First-principles data

cubic perovskite KTaO3, shear strain of +2.4% between the [110] and [001] directions / HSE06 / calculated band gap: 3.5 eV [experiment: unstrained KTaO3 (Pm-3m): band gap 3.5 eV (powder, diffuse reflectance)]
CdZn3O4 [R3m] / PBEsol / lowest optical phonon at the zone centre (negative if imaginary): 40.74 cm⁻¹
Ta4Cr3 [P6/mmm], ε_[0001] = +2.4%, uniaxial / PBEsol / density of states within about 0.2 eV of the Fermi level: 0.786 states/eV per atom / energy relative to the unstrained cell: 8.606 meV/atom / uniaxial stress, positive in tension: 7.616 GPa
ZrNb2ReS8 [P3m1] / LDA / magnetic moment: 0.0 μB/atom